Simulation summary

Q: What does r²SCAN+rVV10 give for SrCa3Ni (space group P-1)?
A: The shear modulus G is 9 GPa and the elastic modulus (E) is 23 GPa.

Q: What does r2SCAN meta-GGA give for MgIn2SnO6 (space group R3)?
A: The shear modulus G is 77 GPa and the elastic modulus (E) is 200 GPa.

Q: What does r²SCAN+rVV10 give for FeZnB4C16N16 (space group P-3m1, no. 164)?
A: The shear modulus G is 9 GPa and the elastic modulus (E) is 24 GPa.

Q: What does r2SCAN meta-GGA give for AlZn5La2 (space group Cmcm, no. 63)?
A: The shear modulus G is 37 GPa and the elastic modulus (E) is 95 GPa.

Task: estimate the r²SCAN+U+rVV10 result for Ta2Cr2O11 (space group R-3m, no. 166).
Answer: shear modulus G 39 GPa and elastic modulus (E) 92 GPa

Q: What does r²SCAN+rVV10 give for Ga2IrLi (space group Fm-3m, no. 225)?
A: The shear modulus G is 45 GPa and the elastic modulus (E) is 121 GPa.

Q: What does r2SCAN meta-GGA give for ordered Hf0.5Zr0.5Zn (space group Fm-3m, no. 225)?
A: The shear modulus G is 53 GPa and the elastic modulus (E) is 140 GPa.

Q: What does r2SCAN meta-GGA give for alpha-LiSiON?
A: The shear modulus G is 90 GPa and the elastic modulus (E) is 213 GPa.

Task: estimate the r2SCAN meta-GGA result for CdBaP (space group C2/m, no. 12).
Answer: shear modulus G 19 GPa and elastic modulus (E) 51 GPa

Q: What does r2SCAN meta-GGA give for Hf7LiN8 (space group Fm-3m, no. 225)?
A: The shear modulus G is 185 GPa and the elastic modulus (E) is 447 GPa.

Task: estimate the r2SCAN meta-GGA result for Zn16Hf7NbO32 (space group C2/m).
Answer: shear modulus G 48 GPa and elastic modulus (E) 124 GPa

Q: What does r2SCAN meta-GGA give for GaFe2YC (space group Cmcm, no. 63)?
A: The shear modulus G is 56 GPa and the elastic modulus (E) is 147 GPa.

Task: estimate the r²SCAN+U result for cubic strontium titanate.
Answer: shear modulus G 122 GPa and elastic modulus (E) 301 GPa
Experiment gives SrTiO3 (Pm-3m) a shear modulus of 112.8 GPa (pulse-echo ultrasonics at ambient conditions) and a Young's modulus of 267 GPa.

Task: estimate the r²SCAN+rVV10 result for CdAg4 (space group I4/m, no. 87).
Answer: shear modulus G 30 GPa and elastic modulus (E) 83 GPa

Task: estimate the r²SCAN+U result for W2Y5O12 (space group C2/m, no. 12).
Answer: shear modulus G 79 GPa and elastic modulus (E) 206 GPa

Q: What does r2SCAN meta-GGA give for Lu4Hf3O12 (space group P-1)?
A: The shear modulus G is 83 GPa and the elastic modulus (E) is 217 GPa.